First-principles data

r²SCAN gives delta-TaNi₃ an E_f of -0.34 eV per atom.
PBE gives LiRu2Si2 (I4/mmm) a magnetization M of 0.00 Bohr magnetons per atom.
r²SCAN predicts that Ta₂CoRu (Fm3̄m) has a maximum local magnetic moment of 1.68 μB, a magnetic polarization J of 0.43 T, a Fermi-level spin polarization magnitude of 51 % and an energy gain of the FM state over the most stable alternative spin configuration of 28 meV per magnetic atom.
optB86b-vdW gives CsPdBr3 (Pm-3m) an E_f of -0.99 eV per atom.
r2SCAN+rVV10 gives K₂Pt₃O₈ (C2/m) (remark: the magnetic order is undecided) a magnetization M of 0.00 Bohr magnetons per atom.
r²SCAN predicts that Ag₃WO₃F₃ (R3) has a ρ_calc of 7.25 g/cm³, an energy above the lowest-energy combination of other phases of -24 meV atom⁻¹ and a cohesive energy per atom of 4.42 eV per atom.
PBE gives Li2(N3)Cl (Ibam) a magnetization M of 0.00 Bohr magnetons per atom.
r²SCAN predicts that ScIr₂Si₂ (P4/nmm) has a shear modulus of elasticity of 57 GPa and an E of 156 GPa.
r²SCAN gives CaMgZnAs2 (P3m1) an E_f of -0.97 eV per atom.
r²SCAN gives LiCu₅Si₂ (P2₁/m) a calculated Eg of 0.00 eV.
HSE06 gives RbLu₂F₇ (Cmmm) a calculated minimum direct band gap of 8.72 eV.
In experiments on K3BP2 (C2/c), the volume is 29.20 Å³/atom (diffraction). r2SCAN+rVV10 predicts that K3BP2 (R-3m) has a V/N of 28.1 Å³/atom.